When C₂₄H₁₂Cl₄N₄O₂S₈ (P1̄, triclinic) (at 1 GPa) is calculated with optB88-vdW, the calculated band gap E_g is 0.00 eV.

When FeSi2 (Fm-3m) is calculated with HISS, the calculated band gap E_g is 0.00 eV. Measurements on FeSi2 (β, Cmce) find a band gap of 0.87 eV (pseudo-direct, approximate).

When Zn₃SiGe₂C₃S₃ (P31c, trigonal) is calculated with GGA-PBEsol, the calculated band gap E_g is 1.38 eV.

When Mg2Hg2ZnTe5 (I-4m2) (+2% biaxial strain in the (001) plane) is calculated with HSE, the calculated band gap E_g is 1.26 eV.

We ran HSE on LaScOS₂ (P4/nmm, tetragonal) and found that its calculated band gap E_g is 1.11 eV.

When C (C2/m, monoclinic) (+0.5% uniaxial strain along [100]) is calculated with vdW-DF2, the calculated band gap E_g is 3.80 eV. Measurements on unstrained C (diamond, Fd-3m) find a band gap of 5.4 eV (298 K).

When Mg₃CdO₄ (Cmmm, orthorhombic) is calculated with r²SCAN, the calculated band gap E_g is 3.09 eV.

When HgI (I4/mmm, tetragonal) (-2% biaxial strain in the (001) plane) is calculated with HSE06+D3, the calculated band gap E_g is 2.33 eV. In experiments on HgI (I4/mmm), the band gap is 2.37 eV (at 300 K, by optical absorption, on a single crystal).

We ran HSE on TlIrS₂ (P6₃/mmc, hexagonal) and found that its calculated band gap E_g is 0.54 eV.

When Ag₂VPO₆ (C2/m, monoclinic) is calculated with HSE, the calculated band gap E_g is 3.38 eV.

When ZrMo₂SnTe₈ (P2/m, monoclinic) (at 4 GPa) is calculated with HSE, the calculated band gap E_g is 0.00 eV.

We ran HSE12 on URhIn (P6̄2m, hexagonal) and found that its calculated band gap E_g is 0.00 eV.

We ran HSE06+D3(BJ) on VOH₃ (Aem2, orthorhombic) (remark: doubtful) and found that its calculated band gap E_g is 0.79 eV.

When GeSiO₄ (Pmmm, orthorhombic) is calculated with PBE0, the calculated band gap E_g is 5.74 eV.

We ran HSE on La₂Pd₂Sn (P4/mbm, tetragonal) (on the lattice of U2Pd2Sn) and found that its calculated band gap E_g is 0.00 eV.

We ran DD-r2SCANH on RbTaF₆ (R3̄m, rhombohedral) and found that its calculated band gap E_g is 12.47 eV.

When FeSn₂ (I4/mcm, tetragonal) (+3% shear strain between [100] and [001]) is calculated with PBEsol+DMFT, the calculated band gap E_g is 0.00 eV.

We ran HSE on HfZr₅GaSb₂ (Amm2, orthorhombic) (-3% biaxial strain in the (001) plane, other dimensions held) and found that its calculated band gap E_g is 0.00 eV.

We ran r²SCAN on Al3Mo2Cu (P4/mmm) (+2% biaxial strain in the (001) plane, other dimensions held) and found that its calculated band gap E_g is 0.00 eV.

We ran vdW-DF-cx on Ba₄SbTe₂Cl (I4/mmm, tetragonal) and found that its calculated band gap E_g is 0.89 eV.

We ran HSE on Ge₃Se₂S (Amm2, orthorhombic) (+1.6% biaxial strain in the (001) plane) and found that its calculated band gap E_g is 0.00 eV.

When MgInSnSb (P4mm, tetragonal) (-0.75% uniaxial strain along [001]) is calculated with HSE, the calculated band gap E_g is 0.00 eV.

When BaSrMg₂Zn₂N₄ (Amm2, orthorhombic) is calculated with HSE (remark: doubtful), the calculated band gap E_g is 0.36 eV.

When C₁₈H₁₂N₂O₂ (C2, monoclinic) (at 4 GPa) is calculated with r2SCAN+D3(BJ), the calculated band gap E_g is 2.82 eV.

When Mn3O (P6322) (on the lattice of Mn3N) is calculated with HSE, the calculated band gap E_g is 0.00 eV.

We ran r2SCAN0 on CaIn2BaCl6 (R3) (on the lattice of CaIn2PbCl6) and found that its calculated band gap E_g is 5.30 eV.

We ran HSE on PbTiAs₂O₈ (C2/m, monoclinic) and found that its calculated band gap E_g is 3.91 eV.

We ran HSE06@PBE on a two-dimensional (2D) nanosheet of In₃GaTe₄ (+1.5% uniaxial strain along a shortest lattice vector) and found that its calculated band gap E_g is 1.80 eV.

When CuNCO (Cm, monoclinic) (+2.4% uniaxial strain along [010]) is calculated with r2SCANh, the calculated band gap E_g is 3.49 eV.

When CuPt-ordered In₂AsSb (R3m, rhombohedral) (at 6 GPa) is calculated with r2SCAN+D3(BJ), the calculated band gap E_g is 0.00 eV. As measured, InAs0.50Sb0.50 (alloy, zinc blende, F-43m) has a band gap of 0.11 eV (film, 5 K, magneto-infrared transmission).

When Ti₃B₂O (Immm, orthorhombic) is calculated with GGA-PBEsol, the calculated band gap E_g is 0.00 eV.

When Te₂Se (R3m, rhombohedral) (+2.4% biaxial strain in the (0001) plane) is calculated with PBEsol+D3, the calculated band gap E_g is 0.19 eV.